Calculated properties

- cubic BaZrO3: PET-OMat, harmonic, on a structure that the potential relaxed and DFT didn't (remark: without LO-TO splitting) maximum zone-center phonon frequency (no LO-TO splitting) 467 cm-1; vs measured: highest zone-centre phonon = 520 cm⁻¹ (cubic perovskite, ceramic, IR spectroscopy)
- α-quartz-type GaAsO4 (space group #152): revPBE+D3 effective isotropic shear modulus μ 22.3 GPa, E (polycrystalline average) 56.0 GPa, isotropic transverse contraction ratio 0.255, elastic constant C11 55.2 GPa, elastic constant C12 22.3 GPa, elastic constant C13 25.0 GPa; vs measured: C11 = 59.32 GPa (single crystal, Brillouin spectroscopy), C12 = 21.1 GPa (single crystal, Brillouin spectroscopy)
- AlTi4N3 (space group P63/mmc): LAK average volume per atom 11.5 Å^3/atom; vs measured: volume = 11.33 Å³/atom (diffraction)
- anglesite (PbSO4) (space group #62): revPBE+D3 (remark: D3 may have made this false; of the electrons alone, at long wavelengths) refr. index 1.92, optical birefringence 0.0198; vs measured: refractive index = 1.89 (anglesite, at 589 nm), size of the birefringence = 0.017 (anglesite, single crystal, at 589 nm, natural gem crystal)